Calculated properties

At the r²SCAN level, TaNi5Al4 (P4/mmm) (remark: metallic, and in good metals electrons carry most of the heat) shows a K/G of 2.34, a v_l of 6.08 km s⁻¹, a shear sound velocity of 3.17 km s⁻¹, a v_m of 3.55 km s⁻¹, a characteristic Debye temperature Θ of 459 K and a minimum lattice thermal conductivity κ_min of 1.3 W/(m K).

According to r²SCAN, Zr3MnIr2 (P4/mmm) (remark: metallic, and in good metals electrons carry most of the heat) has a K/G of 3.46, a v_l of 4.30 km s⁻¹, a shear sound velocity of 1.97 km s⁻¹, a v_m of 2.22 km s⁻¹, a characteristic Debye temperature Θ of 251 K and a minimum lattice thermal conductivity κ_min of 0.66 W/(m K).

According to r2SCAN+rVV10, PtTeBr2 (P-1) has a K/G of 1.84, a v_l of 2.45 km s⁻¹, a shear sound velocity of 1.37 km s⁻¹, a v_m of 1.53 km s⁻¹, a characteristic Debye temperature Θ of 152 K and a minimum lattice thermal conductivity κ_min of 0.32 W/(m K).

According to r²SCAN, Mg2PdSi2 (magnesium palladium silicide) (C2/m) (remark: metallic, and in good metals electrons carry most of the heat) has a K/G of 2.66, a v_l of 5.86 km s⁻¹, a shear sound velocity of 2.93 km s⁻¹, a v_m of 3.29 km s⁻¹, a characteristic Debye temperature Θ of 380 K and a minimum lattice thermal conductivity κ_min of 0.98 W/(m K).

According to r²SCAN, NbRu5Ga4 intermetallic (P4/mmm) (remark: metallic, and in good metals electrons carry most of the heat) has a K/G of 2.17, a v_l of 5.96 km s⁻¹, a shear sound velocity of 3.18 km s⁻¹, a v_m of 3.56 km s⁻¹, a characteristic Debye temperature Θ of 439 K and a minimum lattice thermal conductivity κ_min of 1.2 W/(m K).

At the r²SCAN level, Ag2S4SiSr (I222) shows a K/G of 2.62, a v_l of 4.22 km s⁻¹, a shear sound velocity of 2.13 km s⁻¹, a v_m of 2.38 km s⁻¹, a characteristic Debye temperature Θ of 253 K and a minimum lattice thermal conductivity κ_min of 0.60 W/(m K).

As measured, CdSnO3 (Pnma) has a longitudinal speed of sound of 6.33 km/s (perovskite structure, polycrystal) and a transverse speed of sound of 3.38 km/s (perovskite structure, polycrystal). At the r²SCAN level, perovskite cadmium metastannate shows a K/G of 2.25, a v_l of 6.22 km s⁻¹, a shear sound velocity of 3.29 km s⁻¹, a v_m of 3.67 km s⁻¹, a characteristic Debye temperature Θ of 476 K and a minimum lattice thermal conductivity κ_min of 1.3 W/(m K).

At the r²SCAN level, SrCuAu4Ga2 intermetallic (R-3m) (remark: metallic, and in good metals electrons carry most of the heat) shows a K/G of 3.79, a v_l of 3.07 km s⁻¹, a shear sound velocity of 1.36 km s⁻¹, a v_m of 1.53 km s⁻¹, a characteristic Debye temperature Θ of 169 K and a minimum lattice thermal conductivity κ_min of 0.44 W/(m K).

At the r²SCAN level, Ca3RuGa3Ge2 (calcium ruthenium gallium germanide) (P-62m) (remark: metallic, and in good metals electrons carry most of the heat) shows a K/G of 1.86, a v_l of 4.78 km s⁻¹, a shear sound velocity of 2.68 km s⁻¹, a v_m of 2.98 km s⁻¹, a characteristic Debye temperature Θ of 327 K and a minimum lattice thermal conductivity κ_min of 0.77 W/(m K).

According to r2SCAN+rVV10, barium hexafluoroarsenate (P-1) has a K/G of 1.63, a v_l of 3.23 km s⁻¹, a shear sound velocity of 1.88 km s⁻¹, a v_m of 2.09 km s⁻¹, a characteristic Debye temperature Θ of 264 K and a minimum lattice thermal conductivity κ_min of 0.70 W/(m K).

According to r²SCAN, MnRhIrGa intermetallic (F-43m) (remark: metallic, and in good metals electrons carry most of the heat) has a K/G of 2.46, a v_l of 5.15 km s⁻¹, a shear sound velocity of 2.64 km s⁻¹, a v_m of 2.96 km s⁻¹, a characteristic Debye temperature Θ of 368 K and a minimum lattice thermal conductivity κ_min of 1.0 W/(m K).

Experiment gives BiOCl (P4/nmm) a Debye temperature of 205 K (single crystal, calorimetric, relaxation calorimetry). At the r2SCAN+rVV10 level, bismoclite (bismuth oxychloride) shows a K/G of 1.79, a v_l of 3.71 km s⁻¹, a shear sound velocity of 2.10 km s⁻¹, a v_m of 2.34 km s⁻¹, a characteristic Debye temperature Θ of 263 K and a minimum lattice thermal conductivity κ_min of 0.63 W/(m K).